DFT results

We ran HSE06 on copper stannate (CuSnO3) [Pnma, No. 62] and found that its largest spin moment on one atom is 0.764 μB.
When NiWO4 [P2/c] (+1% biaxial strain in the (001) plane) is calculated with PBEsol0 (remark: not the ground state), the largest spin moment on one atom is 1.739 μB. When unstrained NiWO4 (P2/c) is measured, the ordered moment is 2.25 μB (single crystal, for Ni, single-crystal neutron diffraction).
When Cs2PuBr5Cl [Cm, No. 8] is calculated with PBEsol+U, the largest spin moment on one atom is 4.112 μB.
When spinel nickel germanate is calculated with mTASK, the largest spin moment on one atom is 1.724 μB. As measured, Ni2GeO4 (Fd-3m) has an ordered moment of 2.2 μB (spinel, for Ni, neutron diffraction).
When AgCuF6 [R-3] is calculated with LDA, the largest spin moment on one atom is 0.000 μB.
When LaFeF6 [Fm-3m, No. 225] is calculated with r2SCAN+SOC, the largest spin moment on one atom is 4.298 μB and the largest orbital moment on one atom, in size is 0.008 μB.
When NaRuF6 [P312, No. 149] is calculated with r2SCAN, the largest spin moment on one atom is 1.840 μB.
We ran TASK on MgNiO2 [Pmmm, No. 47] (ε_[001] = -1.5%, uniaxial) and found that its largest spin moment on one atom is 1.546 μB.
When InGeCrF6 [P3, No. 143] (in the InSnCrF6 lattice) is calculated with LDA, the largest spin moment on one atom is 2.702 μB.
We ran r2SCAN+rVV10 on KLu2FeO6 [R-3, No. 148] and found that its largest spin moment on one atom is 2.517 μB.
When AgMn2TlTe4 [I-42m] is calculated with mBJ, the largest spin moment on one atom is 4.183 μB.
When La2FeZnO6 [R-3, No. 148] is calculated with r2SCAN-L, the largest spin moment on one atom is 1.701 μB.